Calculated properties

We ran DFT (PBE) on orthorhombic zirconium silicate (space group Cmmm) and found that its calculated band gap is 1.5 eV. In experiments on ZrSiO4 (I41/amd), the band gap is 7.1 eV (estimate from synchrotron-excited luminescence spectra).

When orthorhombic silver copper sulfide (space group Cmcm) (-3.6% (010) biaxial strain) is calculated with DFT (PBE), the calculated band gap is 0.0 eV. Measurements on unstrained AgCuS (room-temperature orthorhombic (beta), Cmc21) find a band gap of 0.9 eV (optical diffuse reflectance).

We ran HSE06 hybrid DFT on hexagonal AlBAs2 (space group P-6m2) and found that its calculated band gap is 0.0 eV.

We ran r2SCAN meta-GGA on orthorhombic TiZr2Ta5Si4 (space group Cmm2) (-3% strain along the [010] axis, no transverse cell relaxation) and found that its calculated band gap is 0.0 eV.